Calculated properties

| Compound | Space group | System | Theory | Result | lab value |
|---|---|---|---|---|---|
| CsNa2P | R3m | - | MS-B86bl | electron effective mass m* 0.16 mₑ | - |
| orthorhombic ordered RbKSe0.5S0.5 | Pmn21 | +1% (010) biaxial strain, out-of-plane dimension fixed | DFT (PBEsol) | lowest zone-centre optic mode frequency (negative when imaginary) 42.55 cm⁻¹; average high-frequency dielectric constant 3.701; long-wavelength index of refraction (isotropic average) 1.924 | - |
| cubic ordered Na0.75Li0.25Br | Pm-3m | - | DFT (PBEsol) | direction-averaged hole mass m_h (harmonic mean) 0.925 mₑ; Hill shear modulus 13.22 GPa; Hill Young's modulus E_H 33.27 GPa; maximum zone-centre vibrational frequency of the computational cell 176.1 cm⁻¹; isotropic Poisson ratio (VRH) 0.259; polycrystalline P-wave velocity 3.496 km/s | - |
| cubic ordered Ga0.25Al0.75N | P-43m | under biaxial strain of +0.75% in the (111) plane | r2SCAN meta-GGA | computed band gap 3.92 eV | Ga0.25Al0.75N (alloy, wurtzite, P63mc): band gap 5.25 eV (film, 300 K, deep-UV photoluminescence) |
| rhombohedral Y6WO12 | R-3 | +3% (11-20) biaxial strain, out-of-plane dimension fixed | r2SCAN meta-GGA | energy difference ΔE with respect to the unstrained lattice 24.89 meV/atom; mean in-plane normal stress in the tension-positive convention 9.091 GPa | - |
| tetragonal ZrIr2Zn | P4/mmm | - | LAK | DOS within ~0.2 eV of E_F 0.223 states/eV per atom | - |
| cubic beryllium oxide (BeO) | Pm-3n | at 15 gigapascals | HSE06 hybrid DFT | computed lowest direct band-gap energy E_dir 7.301 eV | BeO (P63mc) at ambient pressure: band gap 10.59 eV (ground-state structure, not zinc-blende; at Γ) |
| w-boron arsenide | - | uniaxial strain ε = -3% along [0001] | GFN1-xTB (tight binding) | computed band gap 2.13 eV | unstrained BAs (zincblende, F-43m): band gap 1.82 eV |